Computed values

tetragonal Zn2GeTe4 [No. 82] | HSE06 hybrid DFT | V/N: 30.4 Å^3/atom
monoclinic Ag8BiRh7S16 [No. 8] | r²SCANh | calculated band gap with SOC: 0.58 eV | crystallographic density Dx: 5.98 g/cm^3 | energy above the convex hull of competing phases: 41 meV per atom
TiSe5 [Cmcm] | r²SCAN+rVV10 | exfoliation energy: 17.7 meV Å⁻²
hexagonal NdPt3Al2 [No. 191] | r2SCAN meta-GGA | V/N: 17.8 Å^3/atom
cubic TbCu4Ag [No. 216] | r2SCAN meta-GGA | crystallographic density Dx: 9.74 g/cm^3 | energy above the convex hull of competing phases: -39 meV per atom | total density of states (TDOS) at EF: 0.54 per eV per atom
triclinic Sr4Zr3TiO12 [No. 2] | HSE06 hybrid DFT | V/N: 13.3 Å^3/atom
BaAl5 [P6/mmm], (10-11) surface | DFT (PBEsol) | workfunction: 3.92 eV
Gd2S3-type Y2O3 | r2SCAN meta-GGA | optical dielectric constant: 4.39 | lowest Γ-point optical vibrational wavenumber: 72 cm⁻¹ | highest Γ-point phonon frequency including LO–TO splitting: 637 cm⁻¹ [experiment: Y2O3 (Ia-3): electronic permittivity 3.72 (square of refractive index)]
Zr6N [P-31m], (2-1-11) surface | r²SCAN+rVV10 | workfunction: 3.77 eV
monoclinic Ti12Sn3O28(CO4) [No. 5], (100) slab | r2SCAN meta-GGA (remark: perhaps lowered by a distortion) | surface energy σ: 1.26 J/m²
BiGeTe3 [R-3] | r²SCAN+D4 | calculated smallest direct band-gap energy Eg,dir: 0.69 eV
La2Zr2O7 [Fd-3m] | an estimate of Ce³⁺'s light (PBEsol ΔSCF and a learned potential's force constants, scaled to measurement) | est. Ce(III) 5d-to-4f transition energy in emission: 3.36 eV